| Compound | Symmetry | Case | Functional | Remark | Result | measured |
|---|---|---|---|---|---|---|
| Sn2AgAu | P-3m1, No. 164 | - | DFT-PBE | - | density 9.421 g/cm³; mean distance to the nearest neighbour 2.854 Å; lattice constant a 4.415 Å; lattice constant c 5.662 Å; mean distance from the Ag site to its 8 nearest neighbours 2.925 Å | - |
| cubic TiBaO3 | - | under 6 GPa pressure | DFT (LDA) | - | volume 12.0 Å³ per atom | TiBaO3 (Pm-3m) at ambient pressure: volume = 12.86 Å³/atom (diffraction) |
| GaIn2P3 | P3m1, No. 156 | - | PBE+D4 | - | calculated smallest direct gap 0.543 eV | - |
| WS3 | Pm-3m | +1.2% biaxial strain in the (111) plane | DFT-r2SCAN | - | volume 25.6 Å³ per atom | - |
| HgPtGd | Pnma, No. 62 | - | PBE+U | - | volume 22.6 Å³ per atom | - |
| NbRuO4 | Cmmm, No. 65 | - | DFT-PBE | - | volume 11.5 Å³ per atom | - |
| TiZrTe4 | P2/m | -1.2% uniaxial strain along [010] | DFT (LDA) | doubtful | density of states within about 0.2 eV of the Fermi level 0.370 states/eV per atom | - |
| ReWSe4 | P-6m2, No. 187 | - | rev-vdW-DF2 | doubtful: it includes the strain energy of another functional's geometry | formation energy -0.30 eV per atom | - |